First-principles data

MACE-MPA-0 (machine-learned potential) run on BaGeF6 in No. 166 finished: min. optical phonon freq. at Γ (imag. as negative) = 27.40 cm-1
rVV10 run on PaOBr3 in No. 12 finished: V/N = 29.0 A^3/atom; vs expt.: volume 27.98 Å³/atom (diffraction)
DFT-PBE run on Sn2InRbO6 in No. 121, at 4 GPa finished: cell parameter a = 5.659 Å, unit-cell parameter c = 8.167 Å, mass per unit volume = 6.776 g/cm^3, average nearest-neighbor distance = 2.161 Å, mean Sn-site bond distance (CN = 6) = 2.092 Å
DFT-PBEsol run on TaYO4 in No. 65 finished: heat of formation = -3.23 eV atom⁻¹; vs expt.: TaYO4 (M' monoclinic, P2/c): formation enthalpy -2067 kJ/mol, or -3.571 eV/atom (powder, 298 K, oxide melt solution calorimetry with literature oxide enthalpies)
DFT-r2SCAN run on marcasite-type RuP2 finished: average electron effective mass = 0.68 mₑ
DFT-PBEsol run on Ti2ScKO6 in No. 25, at 5 GPa finished: V/N = 11.8 A^3/atom
PET-OMat-S (machine-learned potential) run on AlV6Sb in No. 200, -3% (111) biaxial strain finished: energy difference ΔE with respect to the unstrained lattice = 12.93 meV/atom, ⟨σ∥⟩ (tension positive) = -6.006 GPa
BLYP run on L10 PtNi in No. 123 finished: stiffness matrix element C12 = 135.8 GPa, stiffness matrix element C13 = 174.6 GPa, stiffness matrix element C33 = 250.8 GPa, stiffness matrix element C44 = 113.2 GPa, max. atomic spin moment ms = 0.766 μ_B, polycrystalline Poisson's ratio ν (Hill average) = 0.329; vs expt.: Ni0.5Pt0.5 (alloy, Fm-3m): ordered moment 0.28 μB (for Ni, magnetic diffuse neutron scattering)
CHGNet 0.3.0 (machine-learned potential) run on α-Hf finished: V/N = 22.4 A^3/atom; vs expt.: volume 22.35 Å³/atom (diffraction)
DFT (LDA) run on VKSO6 in No. 19, +3.6% shear deformation between [100] and [010] finished: directional harmonic mean hole mass ⟨1/mh*⟩⁻¹ = 5.482 mₑ, energy difference ΔE with respect to the unstrained lattice = 0.820 meV/atom, τ_shear = 0.554 GPa
DFT-PBEsol run on Al2FeLaO6 in No. 121 (remark: not the ground state) finished: directional harmonic mean hole mass ⟨1/mh*⟩⁻¹ = 0.901 mₑ, max. atomic spin moment ms = 3.895 μ_B
PW91 run on Pt2Ni in No. 225 finished: density of states N(E) averaged over approximately EF ± 0.2 eV = 1.405 states/eV per atom, Fermi velocity averaged over the Fermi surface = 2.263 10⁵ m/s, spin polarization near the Fermi level = -24.76 %, max. atomic spin moment ms = 0.758 μ_B
DFT-PBEsol run on PdCs2As2 in No. 63 finished: V/N = 32.9 A^3/atom
DFT-PBEsol run on TaVO4 in Cmmm, on the lattice of TaNbO4 finished: density of states N(E) averaged over approximately EF ± 0.2 eV = 0.484 states/eV per atom, spin polarization near the Fermi level = 81.52 %, max. atomic spin moment ms = 1.323 μ_B
DFT-PBE run on SiO2 in No. 15, -1.5% (001) biaxial strain finished: V/N = 15.0 A^3/atom; vs expt.: unstrained SiO2 (C2/c): volume 17.22 Å³/atom (diffraction)
DFT-PBEsol run on double perovskite MoFeCa2O6, +1.5% (010) biaxial strain (remark: doubtful) finished: energy difference ΔE with respect to the unstrained lattice = 4.053 meV/atom, ⟨σ∥⟩ (tension positive) = 4.213 GPa
DFT-PBE run on Fe2Mn in No. 164, -0.75% (0001) biaxial strain finished: cell parameter a = 3.982 Å, unit-cell parameter c = 2.440 Å, mass per unit volume = 8.260 g/cm^3, average nearest-neighbor distance = 2.437 Å, shortest bond length from Mn to its first coordination sphere = 2.440 Å, distance from manganese to the furthest atom in its first coordination sphere = 2.440 Å
DFT-PBEsol run on MnP-type NiGe, -0.8% (001) biaxial strain finished: density of states N(E) averaged over approximately EF ± 0.2 eV = 0.299 states/eV per atom
DFT-PBEsol run on AlYO3 in No. 140 (remark: without LO-TO splitting) finished: ω_max(Γ) = 790 cm-1
DFT-PBE run on alpha-quartz GeO2, +0.75% (11-20) biaxial strain (remark: doubtful) finished: directional harmonic mean hole mass ⟨1/mh*⟩⁻¹ = 4.572 mₑ
DFT-r2SCAN run on LiSbF6 in R-3 finished: calculated min. direct gap = 6.478 eV
MACE-MPA-0 (machine-learned potential) run on NiCoRuSi6 in No. 44 (remark: without LO-TO splitting) finished: ω_max(Γ) = 372 cm-1
PBE+D4 run on rock-salt RbF in Fm-3m finished: average electron effective mass = 0.48 mₑ
WC run on Al3ZnEu2 in No. 166 finished: max. atomic spin moment ms = 7.062 μ_B
DFT (LDA) run on CoFe3B2 in No. 42, +1.6% (010) biaxial strain finished: V/N = 8.4 A^3/atom
DFT-PBEsol run on MoSeTe, isolated sheet finished: conduction band minimum below the vacuum level = 3.69 eV
DFT (LDA) run on MoSnSe4 in No. 187 finished: density of states N(E) averaged over approximately EF ± 0.2 eV = 0.322 states/eV per atom
DFT-PBEsol run on SnHfSr2O6 in No. 87 finished: calculated Eg = 4.15 eV
DFT (LDA) run on V5HfCN5 in No. 156 finished: density of states N(E) averaged over approximately EF ± 0.4 eV = 0.597 states/eV per atom
DFT-PBEsol run on Rb2Ca2AsSb in P4mm, +1.5% biaxial strain in the (001) plane, other dimensions held finished: energy difference ΔE with respect to the unstrained lattice = 2.210 meV/atom, ⟨σ∥⟩ (tension positive) = 0.666 GPa
DFT-HSE06 run on ordered MnHf0.5Ti0.5O3 in No. 146 finished: calculated Eg = 3.58 eV
HSE06@PBE run on Cd2MgO3 in No. 164, +2% (0001) biaxial strain finished: calculated min. direct gap = 1.827 eV